compound & space group & case & method & volume [Å3/atom] & observed \\
\hline
ScAlB2N4 & #156 & - & SevenNet-0 (machine-learned potential) & 9.0 & - \\
BaSrHf2O6 & #123 & under biaxial strain of -3% in the (001) plane & PBEsol & 13.4 & - \\
HfSnSe4 & #74 & - & r²SCAN & 26.8 & - \\
FePtNi2 & R-3m & -1% uniaxial strain along [0001] & EAM (force field) & 11.9 & - \\
Mg4N & #221 & - & revPBE & 17.9 & - \\
GeSnO4 & #65 & uniaxial [010] strain of -3% & SevenNet-l3i5 (machine-learned potential) & 10.9 & - \\
RbGeI3 & Pm-3m & - & PET-MAD-S 1.6 (machine-learned potential) & 41.2 & volume 43.07 Å³/atom (diffraction) \\
GeS & #160 & - & PBEsol & 19.4 & GeS (Pnma): volume 20.48 Å³/atom (diffraction) \\
SrFe2TiO6 & #123 & - & r²SCAN & 10.7 & - \\
Al3P2As & #156 & - & SCAN & 21.2 & - \\
Li2MgCd & #225 & - & PBE & 18.7 & - \\
epsilon-Ag3Sn & Pmmn & - & SevenNet-l3i5 (machine-learned potential) & 19.5 & volume 18.49 Å³/atom (diffraction) \\